Q: What does HSE06 give for Au1 Ba1 Sc1 Se3 (#63)?
A: The computed max. energy gap near E_F is 1.619 eV and the computed energy separation between the highest filled and lowest empty states is 1.619 eV.

Q: What does HSE06 give for Ca1 Cr2 Hf1 O6 (#146)?
A: The computed max. energy gap near E_F is 4.488 eV, the computed energy separation between the highest filled and lowest empty states is 4.488 eV and the largest single-site spin moment (m_max) is 2.579 Bohr magnetons.

Q: What does HSE06 give for a Cr-for-Si substitution in zircon-type ZrSiO4 (1 in every 8 substituted)?
A: The computed max. energy gap near E_F is 3.695 eV, the computed energy separation between the highest filled and lowest empty states is 3.695 eV, the total magnetization of the cell is 2 Bohr magnetons and the largest single-site spin moment (m_max) is 1.600 Bohr magnetons.
Measurements on undoped ZrSiO4 (I41/amd) find a band gap of 7.1 eV (estimate from synchrotron-excited luminescence spectra).

Task: estimate the HSE06 result for a Hf-for-W substitution in scheelite SrWO4 (doped with 25% hafnium) (remark: doubtful: the cells may differ in a second way, such as a distortion that only some of them made, so their differences needn't come from the stated change).
Answer: computed max. energy gap near E_F 3.195 eV, computed energy separation between the highest filled and lowest empty states 1.777 eV and largest single-site spin moment (m_max) 0.816 Bohr magnetons